Simulation summary

Formula, Symmetry, Case, Functional, Remark, Result, experiment
CY2 electride, -, -, DFT (r2SCAN), -, lowest optical phonon at the zone centre (negative if imaginary) 129.7 cm⁻¹, -
Pd2PtV, "P4/mmm, no. 123", (100) in-plane biaxial strain of -2.4%, rSCAN, -, density of states within about 0.2 eV of the Fermi level 0.837 states/eV per atom; mean Fermi velocity 2.951 10⁵ m/s; spin polarisation near the Fermi level 73.12 %; largest spin moment on one atom 1.587 μB, -
TlPS3, Immm, -, DFT-PBEsol, -, lowest optical phonon at the zone centre (negative if imaginary) 22.10 cm⁻¹; mean electronic relative permittivity 6.881; long-wavelength refractive index (mean over directions) 2.623, -
K4O6SSe, "P3m1, no. 156", (0001) in-plane biaxial strain of -2%, DFT (LDA), -, volume 17 Å³ per atom, -
Ga2Se3, I41md, "+2.4% biaxial strain in the (001) plane, other dimensions held", hybrid DFT (HSE06), -, calculated band gap 2.6 eV, "unstrained Ga2Se3 (β, Cc): band gap = 2.04 eV (77 K, indirect, electroabsorption)"
ordered Cs0.5Rb0.5Se, "Pmc21, no. 26", lattice fixed to that of CsRbTe2, hybrid DFT (HSE06), -, calculated band gap 2.2 eV, -
AlCuTiZn, "Pmmm, no. 47", -, rSCAN, -, density of states within about 0.2 eV of the Fermi level 0.639 states/eV per atom; mean Fermi velocity 3.864 10⁵ m/s, -
Ca2PCl, R-3m, -, DFT (LDA), -, lowest optical phonon at the zone centre (negative if imaginary) 112.3 cm⁻¹, -
Cs2GeP2, "Ibam, no. 72", (100) in-plane biaxial strain of -1.2%, PBEsol+D3, -, volume 32 Å³ per atom, -
AlPSSe3, "P1, no. 1", -, DFT (r2SCAN), -, volume 26 Å³ per atom, -
Sr4GeTeI2, P2/m, +3% uniaxial strain along [100], r2SCAN-L, -, "energy relative to the unstrained cell 4.002 meV/atom; uniaxial stress, positive in tension 1.162 GPa", -
ZrS2, R-3m, -, rVV10, -, volume 24 Å³ per atom, -
AlBGa3P5, "R3m, no. 160", -2.25% [11-20] uniaxial strain, PET-MAD-S 1.6+D3(BJ) (machine-learned potential), -, lowest optical phonon at the zone centre (negative if imaginary) 64.64 cm⁻¹, -
O3PdSe, "P21/m, no. 11", "(001) biaxial strain, ε∥ = -2.4%, ε⊥ = 0", DFT (r2SCAN), -, calculated band gap 1.2 eV, "O3PdSe (P21/m): optical gap = 2.71 eV (nanostructure, 2 layers, UV-vis absorption)"
ordered In0.5Ga0.25Al0.25As0.75P0.25, "Cm, no. 8", (001) in-plane biaxial strain of +1%, r2SCAN+SOC, -, volume 25 Å³ per atom, -
Cs2MgSiTe4, "I-42m, no. 121", -, DFT-PBEsol, -, hole mass (harmonic mean over directions) 0.506 m_e; shear modulus (Hill average) 8.44 GPa; Young's modulus (Hill average) 21.82 GPa; elastic constant C11 29.80 GPa; elastic constant C12 10.25 GPa, -
C54-Si2Ti, -, (001) in-plane biaxial strain of -2.4%, hybrid DFT (HSE06), -, lowest optical phonon at the zone centre (negative if imaginary) 205.1 cm⁻¹, -
Pb3Zn2S5, R3m, -, optB88-vdW, -, hole mass (harmonic mean over directions) 0.703 m_e, -
AlGa2Ir2Ti3Zn, "Amm2, no. 38", -, DFT (LDA), doubtful: it includes the strain energy of another functional's geometry, formation energy -0.6 eV per atom, -
Hf2SiO, P63/mmc, -, DFT (LDA), -, formation energy -1.6 eV per atom, -
Cd2HgSe3, Cc, +1.5% biaxial strain in the (001) plane, hybrid DFT (HSE06), -, volume 30 Å³ per atom, -
CsRbSeZn, "F-43m, no. 216", -, WC, -, calculated smallest direct gap 1.882 eV, -
ordered Hf0.5Zr0.25Ti0.25O2, "I-42m, no. 121", -, HISS, -, calculated band gap 6.0 eV, -
HfPtZn2, "F-43m, no. 216", -, MACE-MPA-0 (machine-learned potential), -, bulk modulus 146 GPa, -